Simulation summary

| Compound | Symmetry | System | Functional | Remark | Result | lab value |
|---|---|---|---|---|---|---|
| Ca₃Nb₂O₈ | R-3m | - | r2SCAN | doubtful | hole mass (harmonic mean over directions) 1.901 m_e | - |
| C₈H₈Br₄ | P2₁/c | - | r2SCAN+SOC | - | theoretical smallest direct gap 3.585 eV | - |
| EuNiPb3 | I4mm | - | PET-OMat-S (machine-learned potential) | - | formation energy -0.22 eV/atom | - |
| ReO3-type ferric fluoride | Pm-3m | 90° spiral magnetic order | HSE06 | - | largest spin moment on one atom 4.157 μB; energy relative to the parallel start -27.04 meV per Fe atom | FeF3 (pyrochlore, Fd-3m): ordered moment 3.32 μB (for Fe, neutron diffraction) |
| zirconium dodecaboride | Fm-3m | (111)-plane biaxial strain: +2.4% | PBEsol | - | lowest optical phonon at the zone centre (negative if imaginary) 168.2 cm⁻¹ | - |
| UNi₂B₂C | I4/mmm | ε_[110] = +1.5%, uniaxial | PBEsol | - | volume 10.4 Å³/atom | - |
| Sr₂CdSeO₆ | Fm-3m | lattice fixed to that of Ba₂CdSeO₆ | HSE06 | - | Poisson's ratio (Hill average) 0.323; longitudinal speed of sound in a polycrystal 5.177 km/s; transverse speed of sound in a polycrystal 2.647 km/s; elastic Debye temperature 369.9 K | - |
| Ir3RhPt2 | P3m1 | - | LDA | doubtful: it includes the strain energy of another functional's geometry | formation energy 0.08 eV/atom | - |
| YAgTeSe | P2/m | - | HSEsol | - | theoretical smallest direct gap 1.354 eV | - |
| MnZnCr₃AlSe₈ | R3m | - | r2SCAN | - | formation energy -0.90 eV/atom | - |
| Co₄CN | Fdd2 | - | PBEsol+DMFT | - | largest lasting moment of a d shell in the paramagnet 0.246 μB; largest instantaneous moment of a d shell 1.506 μB; mass enhancement of the quasiparticles 1.568 | - |
| V6NiP | P-3 | - | r2SCAN | - | density of states within about 0.4 eV of the Fermi level 1.019 states/eV per atom; energy relative to the Pm-3 order -20.73 meV/atom | - |
| Nb4Mo2Co7 | R3m | - | MACE-MPA-0 (machine-learned potential) | - | volume 13.5 Å³/atom | - |
| GaAl₃P₃Bi | R3m | - | GFN1-xTB (tight binding) | without LO-TO splitting | highest zone-center phonon frequency 337 cm-1 | - |
| Y₈ON | C2 | (010)-plane biaxial strain: -1.5% | r2SCAN | - | density of states within about 0.2 eV of the Fermi level 1.252 states/eV per atom; energy relative to the unstrained cell 2.527 meV/atom; mean in-plane stress, positive in tension -0.920 GPa | - |
| SrCa₂MoN₄ | Pmn2₁ | at p = 2 GPa | HSE06 | - | volume 17.0 Å³/atom | - |
| Ag₇Tl | Fm-3m | - | SevenNet-0 (machine-learned potential) | - | bulk modulus 77 GPa | - |
| Ba2Ag2Te2Se | C2/m | - | PBEsol | - | hole mass (harmonic mean over directions) 0.339 m_e | - |
| Nb₂RuAl₃ | P6₃/mmc | - | HSE06 | - | theoretical band gap 0.00 eV | - |
| SnGeO₃ | P-31m | - | rev-vdW-DF2 | - | formation energy -1.40 eV/atom | - |
| MgSc₃Pt₂ | P4/mmm | - | r2SCAN | - | formation energy -0.93 eV/atom | - |
| CrFCl2 | Immm | -1% biaxial strain in the (001) plane | SCAN | - | hole mass (harmonic mean over directions) 1.877 m_e; largest spin moment on one atom 2.864 μB | - |
| MnNbO₃ | R-3 | - | HSE06 | - | largest spin moment on one atom 4.506 μB | - |
| wurtzite-stannite MgCu₂SiSe₄ | - | (010)-plane biaxial strain: +1.5% | HSE06 | - | theoretical smallest direct gap 2.050 eV | - |
| Pd₅Ni₂Sb | I4/mmm | - | PBEsol | - | transverse speed of sound in a polycrystal 2.246 km/s; elastic Debye temperature 311.2 K | - |
| Hf₄C₂AsS | P-6m2 | - | TPSS | doubtful: it includes the strain energy of another functional's geometry | formation energy -1.28 eV/atom | - |
| Ni₅GaP | P4/mmm | - | HSEsol | without LO-TO splitting | highest zone-center phonon frequency 420 cm-1 | - |
| Nb₄Ni₃PtSi₈ | I-42m | - | r2SCAN | - | density of states within about 0.4 eV of the Fermi level 0.531 states/eV per atom | - |
| CdIn₂SnAs₃P | Cm | Cm-type order, 50% pairs of dissimilar atoms | PBEsol | - | volume 27.4 Å³/atom | - |
| MgCoNi3O8 | R-3m | - | PBEsol | - | density of states within about 0.4 eV of the Fermi level 0.678 states/eV per atom | - |
| Sn2TiO4 | P42/mbc | +1.5% uniaxial strain along [110] | HSE06 | - | theoretical smallest direct gap 2.046 eV | Sn2TiO4 (P42/mbc): optical gap 1.5 eV (roughly, the onset of the photovoltage, at an unstated temperature, by surface photovoltage spectroscopy, on a powder) |
| B₄NP₂As | Pmm2 | - | LDA | - | mean electron effective mass 0.30 m_e | - |